Sc3TiN4 in Pm-3m, +1% uniaxial strain along [111]; PBE (remark: doubtful); DOS within ~0.2 eV of EF 0.163 states/eV per atom
GaAlO₃ in Cm, at 10 GPa; PBE; volume per atom 10 Å³/atom
rock-salt indium mononitride in Fm3̄m; rSCAN; volume per atom 13 Å³/atom [measured: InN (P63mc): volume 15.39 Å³/atom (diffraction)]
W₂MoO₉ in Cmmm; WC; volume per atom 15 Å³/atom
AuCuO in Cmme; PBEsol (remark: doubtful); volume per atom 15 Å³/atom
W₂MoReS₈ in Pmm2; LDA; DOS within ~0.4 eV of EF 0.229 states/eV per atom
Ta₂As₃ in Pnma; LAK; DOS within ~0.4 eV of EF 0.443 states/eV per atom
škáchaite (CaCoC₂O₆); PBE+U; a 4.871 Å; lattice parameter c 16.14 Å
Co₅Cu in P6̄m2, -1.5% biaxial strain in the (0001) plane; PBE; volume per atom 11 Å³/atom
rhombohedral elemental bismuth in R3̄m; PBE; elastic tensor component C44 7.67 GPa [measured: C44 11.5 GPa (at 290 K, by ultrasonic pulse echo overlap, on a single crystal)]
ordered BaHf₀.₅Zr₀.₅O₃ in P4/mmm, +4.5% uniaxial strain along [100], other dimensions held; HSE06@PBE; calculated band gap 4.8 eV
K₄NiPdAs₄ in C2/m; PET-OMat-S (machine-learned potential); volume per atom 28 Å³/atom